Simulation summary

O12Sc5WY (P1, triclinic) / PBEsol / lowest zone-center optical phonon frequency (negative if imaginary) 123.1 cm^-1 / mean high-frequency relative permittivity 5.158 / polarization-averaged long-wavelength refractive index 2.271
Cu2HgS2SeSnTe (Cm, monoclinic) / r2SCAN / crystallographic density Dx 6.135 g/cm3 / mean distance to the closest neighbouring atom 2.424 Å / a-axis length 8.236 Å / lattice parameter b 8.219 Å / cell length c 7.025 Å / ∠(a, c) of the conventional cell 125.3 deg
Nb2Ta (C2/m, monoclinic), under uniaxial strain of +1.5% in the [100] direction / PBEsol (remark: doubtful: it relaxed to a cell whose proportions differ from the given one's by over 8%; without LO-TO splitting) / ω_max(Γ) 195 cm^-1
Sc2InN3 (P-3m1) / PBEsol / V/N 11.6 Å^3/atom
Ba3OS2 (P-3m1) / mBEEF / electron effective mass m* 0.50 m_e
AgBiSe3Sr (Cmcm, orthorhombic) / PBEsol (remark: without LO-TO splitting) / ω_max(Γ) 164 cm^-1
Ag2Zn (Fmmm, orthorhombic) / PBEsol / V/N 15.7 Å^3/atom
CoNi5 (P4/mmm), -0.8% uniaxial strain along [110] / r2SCAN / a-axis length 2.448 Å / cell length c 10.55 Å / crystallographic density Dx 9.261 g/cm3 / mean distance to the closest neighbouring atom 2.448 Å / shortest bond length from Ni to its first coordination sphere 2.448 Å / maximum distance from Ni to its first-shell neighbors 2.481 Å
Ga2Na2O2SSe (Pm, monoclinic), +2% biaxial strain in (001), no Poisson relaxation / r2SCAN / calculated band gap Eg 2.85 eV
Zr3TaC2N2 (R-3m) / PET-OMat-S (machine-learned potential) / ΔHf -1.34 eV per atom
magnesium hexafluorozirconate (MgZrF6) (R-3, rhombohedral) / LDA (remark: doubtful: it includes the strain energy of another functional's geometry) / ΔHf -3.91 eV per atom
GaMoNi2 (P4/mmm, tetragonal) / PBEsol (remark: doubtful) / average Fermi velocity 3.417 10⁵ m/s
AsAuBa2 (R-3m, rhombohedral) / r2SCAN / electron effective mass m* 0.31 m_e
BaCuLaS4 (I4mm, tetragonal) / PBEsol / elastic stiffness c33 126.9 GPa / elastic stiffness c44 34.29 GPa / Poisson's ratio νH in the Hill approximation 0.318 / longitudinal sound speed in the polycrystalline material 4.788 km/s / S-wave velocity of the polycrystalline material 2.473 km/s / Debye temperature from elastic constants 296.6 K
GeV6W (Pm-3, cubic) / r2SCAN+SOC / V/N 13.7 Å^3/atom
C2W3 (R-3c, rhombohedral) / r2SCAN+SOC / ΔHf 0.08 eV per atom
rock-salt magnesium selenide (Fm-3m, cubic) / PBEsol / highest Γ-point phonon frequency of the simulation cell 223.0 cm^-1
Ta5Pd (P4/mmm) / PET-OMat-S (machine-learned potential) (remark: without LO-TO splitting) / ω_max(Γ) 168 cm^-1
scandium dioxide (ScO2) (P-1, triclinic), under uniaxial strain of +1% in the [001] direction / r2SCAN / maximum distance from Sc to its first-shell neighbors 2.314 Å / average Poisson strain -0.329 %
GaAlS2Se (Cm), -0.5% biaxial strain in the (100) plane / HSE06 / calculated Eg (direct) 3.100 eV / strain energy per atom 0.317 meV per atom / average in-plane stress (σxx + σyy)/2 (tensile > 0) -0.439 GPa
Fe3Ni4Ge (P4/mmm), at 8 GPa / PBEsol+SOC / total magnetic moment per atom 1.17 μB per atom
VW3 (P4/mmm, tetragonal) / PBEsol / longitudinal sound speed in the polycrystalline material 5.324 km/s / S-wave velocity of the polycrystalline material 2.826 km/s / Debye temperature from elastic constants 381.4 K
Si3Sn (Pmmn, orthorhombic), -0.75% biaxial strain parallel to (010) / LDA (remark: without LO-TO splitting) / ω_max(Γ) 498 cm^-1
L12 Pt3Ti (Pm-3m, cubic) / optB88-vdW (remark: without LO-TO splitting) / ω_max(Γ) 165 cm^-1
calcium fluoride (CaF2) (Pnnm, orthorhombic) / r2SCAN+D3(BJ) (remark: doubtful: it includes the strain energy of another functional's geometry) / energy relative to the fluorite phase 98.04 meV per atom
GaGdIr3Y (R3m, rhombohedral), under 12 GPa pressure / r2SCAN+SOC / total magnetic moment per atom 1.18 μB per atom
Ti2SnPtSe8 (P2/m) / rVV10 / ΔHf -0.63 eV per atom
In3AlAs2P2 (P3m1) / PBEsol / ΔHf -0.25 eV per atom
CdLi2SnTe4 (I-4, tetragonal) / rVV10 / V/N 33.8 Å^3/atom
SnGeMo2O8 (Imm2) / BLYP (remark: not the ground state) / electronic DOS in a window of about ±0.4 eV centered on the Fermi energy 0.305 states/eV per atom / spin polarization near EF 15.37 % / largest local magnetic moment (spin contribution) 1.486 μ_B
cubic BaFeO3 (Pm-3m), +2.4% biaxial strain in the (111) plane / r2SCAN+SOC / total magnetic moment per atom 0.80 μB per atom; vs experiment: unstrained BaFeO3 (cubic perovskite, Pm-3m): saturation moment per atom = 0.7 μB (powder, in a saturating field, magnetisation)
Ag3TaSe4 (P-43m) / LAK (remark: doubtful: it includes the strain energy of another functional's geometry) / ΔHf -0.50 eV per atom